monoclinic yttrium tantalate [P21/c, No. 14] by DFT (PBEsol) -> calculated bandgap 2.7 eV [measured: YTaO4 (P2/c): optical gap = 5.1 eV (at an unstated temperature, from absorption and luminescence, on a powder)]